Computed values

Nb2N [R-3m], at 8 GPa
functional: LDA
near-Fermi-level density of states (DOS, window half-width ≈ 0.2 eV): 0.679 states/eV per atom
mean carrier speed at the Fermi energy: 4.432 10⁵ m/s

TiVInC [P-3m1]
functional: r2SCAN+D3(BJ)
near-Fermi-level density of states (DOS, window half-width ≈ 0.2 eV): 0.532 states/eV per atom

FeTaF6 [Fm-3m], +1% uniaxial strain along [001]
functional: CHGNet 0.3.0 (machine-learned potential)
volume: 17.2 Å3/atom

rock-salt ScS [Fm-3m], +2.4% uniaxial strain along [110]
functional: TPSS
calculated energy band gap: 0.00 eV
lab value: unstrained ScS (Fm-3m): band gap 0 eV (metallic, no gap)

WAs2 [P63/mmc]
functional: r2SCAN-L
volume: 19.6 Å3/atom

BaCdOPo [P6_3mc], (10-10) biaxial strain, ε = +0.75%
functional: r2SCAN
volume: 29.9 Å3/atom

Ti2TaAl5 [Pmmm]
functional: HSE12s
volume: 15.9 Å3/atom

Ti2RhPtGa2 [P-6m2], (0001) biaxial strain, ε = +0.8%
functional: BLYP
volume: 16.0 Å3/atom

Ba2V3O9 [P2_1]
functional: HSEsol
maximum local spin moment: 0.771 μB

YZrTaO6 [P4_2nm], at the lattice parameters of ScZrTaO6
functional: PBEsol
lowest zone-center optical phonon frequency (negative if imaginary): -70.14 cm^-1
mean electronic dielectric constant ε∞: 4.973
isotropically averaged refractive index n(λ → ∞): 2.230
extraordinary minus ordinary refractive index: 0.086

cerium dicarbide [I4/mmm]
functional: r2SCAN
near-Fermi-level density of states (DOS, window half-width ≈ 0.2 eV): 1.408 states/eV per atom
mean carrier speed at the Fermi energy: 1.828 10⁵ m/s

ZrTi2AgN [P4/mmm], under uniaxial strain of +1% in the [110] direction
functional: PET-OMAD-S (machine-learned potential)
volume: 15.0 Å3/atom

2H-niobium(IV) selenide [P6_3/mmc], (0001) biaxial strain, ε = +1.5%
functional: HISS
calculated energy band gap: 0.00 eV
lab value: unstrained NbSe2 (P63/mmc): band gap 0 eV (a metal, no gap)

YSc2InN4 [Cmmm]
functional: sX-LDA
CBM effective mass: 0.33 m_0

Cs3K3Br2ClI3 [Cm]
functional: PET-OMAD-S (machine-learned potential)
ΔHf: -1.75 eV/atom

CsRbK2OI2 [I4mm]
functional: PBEsol
C33: 22.72 GPa
C44: 1.97 GPa
νH: 0.315